Computed values

Within DFT-r2SCAN, the (110) surface of HfZr3Au2 [P4mm] (9.2 Å film) is found to have a DOS near E$_{F}$ (about ±0.2 eV) of 1.316 states/eV per atom.
Mg substituting for Co in CoPO4 [Pnma] (1 in 8) was studied in DFT-HSE06 (remark: not the ground state), where its theoretical largest energy gap near the Fermi level equals 2.353 eV, its theoretical energy of the lowest unoccupied state relative to the highest occupied state equals 0.000 eV, its total spin moment per cell equals 29 Bohr magnetons and its largest atomic spin magnetic moment equals 3.183 Bohr magnetons.
A Mn$_{\mathrm{Co}}$ center (site 1 of 2) in CoLiSO$_{4}$F [P$\bar{1}$, No. 2] (1/4 substitution) was studied in DFT-r2SCAN, where its theoretical largest energy gap near the Fermi level equals 1.476 eV and its theoretical energy of the lowest unoccupied state relative to the highest occupied state equals 1.476 eV.
Within DSH, a neutral O vacancy (site 2 of 5) in Sc2AlNbO7 [Cm] (33-atom cell) is found to have a theoretical largest energy gap near the Fermi level of 3.870 eV and a theoretical energy of the lowest unoccupied state relative to the highest occupied state of 3.393 eV.
Within DFT-r2SCAN, a Nb$_{\mathrm{Ta}}$ center in TaB (tantalum monoboride) [Cmcm, No. 63] (1/14 substitution) is found to have an a of 3.280 Å, a length of lattice vector b of 8.694 Å, a unit cell dimension c of 3.154 Å, a mean distance between the dopant and its 7 nearest neighbours of 2.431 Å and a change in average atomic volume of 0.115 %.
Within MACE-MPA-0 (machine-learned potential), a neutral V$_{\mathrm{Cs}}$ center in ordered Cs$_{0.5}$K$_{0.5}$NaTe [P4mm, No. 99] (24-atom cell, μ$_{i}$ = μ$_{i}$(pure element)) is found to have an E$_{form}$ of 1.87 eV.
Within DFT-HSE06, the (11-20) surface of SrMgZn2Ge2 [P-3m1] (4.3 Å film) (remark: doubtful: it includes the strain energy of another functional's geometry) is found to have a γ$_{surf}$ of 0.71 J m-2.
Within DFT-r2SCAN, a neutral Al$_{\mathrm{i}}$ center in AlIn$_{2}$ [Fddd, No. 70] (36-atom supercell) is found to have a largest atomic shift in the host crystal of 1.020 Å.
Within DFT-PBEsol, the (001) surface of Fe6PtNi2 [C2/m] (10.5 Å film) is found to have a γ$_{surf}$ of 2.76 J m-2.
Within r²SCAN+SOC, ThBrCl [P2$_{1}$/m, No. 11] (remark: doubtful: it includes the strain energy of another functional's geometry) is found to have a formation energy of -1.91 eV per atom.
S substituting for P (site 1 of 3) in W2P3 [C2/m] (1 in 18) was studied in DFT-PBEsol, where its energy of substitution equals -0.32 eV.
A neutral Mo$_{\mathrm{Pd}}$ center in PdMoTi$_{2}$ [Fm$\bar{3}$m, No. 225] (32-atom cell, μ$_{i}$ = μ$_{i}$(pure element)) was studied in DFT-r2SCAN, where its E$_{form}$ equals 1.42 eV.
The (100) surface of Hf2PdSi2 [C2/m] (17.9 Å film) was studied in DFT-HSE06, where its theoretical E$_{g}$ equals 0.00 eV.
A neutral V$_{\mathrm{Al}}$ center in Al$_{6}$Ti$_{7}$ [R$\bar{3}$m, No. 166] (Ti-rich environment, 52 atoms per supercell) was studied in r²SCAN+D3(BJ)-ATM, where its E$_{form}$ equals 1.34 eV.
A Ni$_{\mathrm{Ga}}$ center in wurtz-stannite GaCd$_{2}$AgS$_{4}$ (1/4 substitution) was studied in optB88-vdW (remark: doubtful), where its theoretical largest energy gap near the Fermi level equals 0.593 eV. In experiments on undoped GaCd2AgS4 (Pmn21), the band gap is 2.15 eV (300 K).
Within r²SCAN+rVV10, a (11$\bar{2}$0)-oriented surface of Al$_{2}$CuNi$_{3}$Hf$_{2}$ [P3m1, No. 156] (10.2-Å-thick slab) is found to have a theoretical E$_{g}$ of 0.00 eV.
Within DFT-HSE06, a neutral Pt vacancy in Mg4YPt2 [P42/mnm] (28-atom cell, from the pure elements) (remark: doubtful: it includes the strain energy of another functional's geometry) is found to have an E$_{form}$ of 2.89 eV.
Within DFT (LDA), a neutral Si$_{\mathrm{Co}}$ center in CoSrSi [P4/nmm, No. 129] (24-atom supercell) is found to have a DOS near E$_{F}$ (about ±0.4 eV) of 0.682 states/eV per atom.
A neutral In$_{\mathrm{Sc}}$ center (site 2 of 3) in InSc$_{6}$YN$_{8}$ [P4/mmm, No. 123] (32-atom cell, μ$_{i}$ = μ$_{i}$(pure element)) was studied in DFT-PBEsol, where its E$_{form}$ equals 4.67 eV.
Within DFT-r2SCAN, a Na$_{\mathrm{Zr}}$ center in Bi$_{2}$FeZr$_{3}$Hf$_{3}$ [P31m, No. 157] (1/9 substitution) is found to have a DOS near E$_{F}$ (about ±0.4 eV) of 0.715 states/eV per atom.
A neutral Sr vacancy in Li4SrBi2 [R-3m] (49-atom cell, from the pure elements) was studied in DFT-r2SCAN, where its E$_{form}$ equals 3.79 eV.
Within DFT-PBEsol, a neutral Fe-on-Sb antisite in Ti2FeCoSb2 [P-4m2] (24-atom cell) is found to have a DOS near E$_{F}$ (about ±0.4 eV) of 0.782 states/eV per atom, a total spin moment per cell of 0.000 Bohr magnetons and a largest atomic spin magnetic moment of 0.000 Bohr magnetons.
Within PET-OMat-S (machine-learned potential), a neutral Ir$_{\mathrm{Zn}}$ center (site 3 of 4) in Zn$_{6}$CuIr [Pmm2, No. 25] (32-atom cell, μ$_{i}$ = μ$_{i}$(pure element)) is found to have an E$_{form}$ of 0.14 eV.
Within HISS, HfZr2Cu [P4/mmm] is found to have a DOS near E$_{F}$ (about ±0.2 eV) of 0.560 states/eV per atom and a mean Fermi speed of 3.227 10⁵ m/s.
A neutral Ca vacancy (next to 3 Ca, 1 Mg and 12 Pd) in Ca3MgPd8 [P1] (36-atom cell) was studied in DFT-r2SCAN, where its average outward displacement of the defect's nearest neighbors equals -0.139 Å and its largest atomic shift in the host crystal equals 1.621 Å.
Within DFT-r2SCAN, a neutral V$_{\mathrm{Rh}}$ center (site 3 of 3) in PdRh$_{4}$Sr$_{2}$Sb$_{3}$ [P$\bar{4}$m2, No. 115] (30-atom supercell) is found to have a DOS near E$_{F}$ (about ±0.4 eV) of 0.626 states/eV per atom.
The (100) surface of CaNiAsN [P4/nmm] (5.5 Å film) was studied in DFT-r2SCAN, where its DOS near E$_{F}$ (about ±0.2 eV) equals 0.359 states/eV per atom.
A (110)-oriented surface of PdPtHfMg [F$\bar{4}$3m, No. 216] (9.1-Å-thick slab) was studied in DFT-r2SCAN, where its mean NN distance equals 2.701 Å, its film thickness measured between the outermost atomic centers equals 7.185 Å and its closest atom–atom distance equals 2.642 Å.
Within DFT-r2SCAN, OsBaF$_{6}$ [R$\bar{3}$m, No. 166] is found to have a formation energy of -2.82 eV per atom.
Within DFT-r2SCAN, Pd$_{3}$Fe [I4/mmm, No. 139] is found to have an a of 3.882 Å, a unit cell dimension c of 7.648 Å, a ρ of 10.81 g/cm³, a mean NN distance of 2.725 Å and a closest atom–atom distance of 2.725 Å.
Within HISS, Zn$_{4}$Cu$_{2}$Mg [R$\bar{3}$m, No. 166] is found to have a theoretical E$_{g}$ of 0.00 eV.
Au$_{2}$Sr$_{2}$Ba$_{5}$ [P$\bar{3}$m1, No. 164] was studied in MACE-MPA-0 (machine-learned potential), where its bulk modulus B equals 10 GPa.